YNiAl2 in #63 by rev-vdW-DF2 → ΔE_f -0.68 eV atom⁻¹
LiCaAlF6 in P-31c by PBEsol → lattice parameter a 5.004 Å, cell parameter along the c axis 9.631 Å [experiment: a = 5.02, c = 9.67 Å (colquiriite)]
tetragonal BaC2 in I4/mmm by PBEsol → volume per atom 22.2 Å³/atom
half-Heusler ErPdBi by r2SCAN → bulk modulus K 91 GPa
Pb3(B3O7)(NO3) in #62 by BLYP (remark: it relaxed far from the starting structure) → ΔE_f -1.67 eV atom⁻¹
zincite (ZnO), single point on the r2SCAN geometry by r2SCAN with independent particles and HSE06's gap, where absorption reaches 1 per μm → theoretical optical band gap energy 2.55 eV [experiment: band gap 3.37 eV (300 K)]
beta-YF3 by revPBE+D3 → ΔE_f -4.07 eV atom⁻¹ [experiment: formation enthalpy -1718.8 kJ/mol (298 K)]
Pr3Ga3Ge2O10S3 in #190 by SCAN → lattice parameter a 10.089 Å, cell parameter along the c axis 7.395 Å
MAX-phase Cr2AlC by revTPSS → volume per atom 10.9 Å³/atom
AuTeI in #14 by PBEsol → volume per atom 32.7 Å³/atom [experiment: volume 32.36 Å³/atom (diffraction)]
ErSi2 in #191 by MACE-MPA-0 (a learned potential that was trained on PBE), at its own relaxed structure and not DFT's → volume per atom 18.8 Å³/atom
scacchite (MnCl2) in R-3m by SCAN → lattice parameter a 3.674 Å, cell parameter along the c axis 17.917 Å [experiment: a = 3.69, c = 17.51 Å (C19)]